Simulation summary

RhPd$_2$Te$_6$ (space group #12) by r2SCAN+rVV10 → V/N 25 Å³ per atom
W$_2$Nd$_2$O$_9$ (space group #14) by DFT-r2SCAN → V/N 13 Å³ per atom [experiment: volume = 12.76 Å³/atom (290 K, diffraction)]
Nb$_3$GeC$_2$ (space group #194) by DFT-r2SCAN → V/N 13 Å³ per atom
Y$_2$Sr$_2$Ge$_2$O (space group #139) by DFT-r2SCAN → V/N 25 Å³ per atom
Pb2OBrF (space group Cmme) by DFT-r2SCAN → V/N 22 Å³ per atom
AuYCsTe$_3$ (space group #63) by r2SCAN+rVV10 → V/N 35 Å³ per atom
Ir$_2$VTiCa (space group #119) by DFT-r2SCAN → V/N 19 Å³ per atom
In$_3$CdMg$_4$ (space group #123) by DFT-r2SCAN → V/N 22 Å³ per atom
Ti$_2$ON$_2$ (space group #1) by DFT-r2SCAN → V/N 10 Å³ per atom
Al$_2$Zn$_2$Ti$_3$ (space group #65) by DFT-r2SCAN → V/N 16 Å³ per atom
NaGdCu2F8 (space group I422) by r2SCAN+U → V/N 13 Å³ per atom
Co1 Cu1 N2 Sr2 (space group Pmmm) by DFT-r2SCAN → V/N 17 Å³ per atom
Ag$_2$BaSiO$_4$ (space group #121) by DFT-r2SCAN → V/N 15 Å³ per atom
Pt$_3$Ca$_2$As (space group #166) by DFT-r2SCAN → V/N 19 Å³ per atom
Rb3K3PuI8 (space group R-3m) by r2SCAN+U → V/N 50 Å³ per atom
Pt$_3$Ba$_2$SbO$_{12}$ (space group #166) by DFT-r2SCAN → V/N 14 Å³ per atom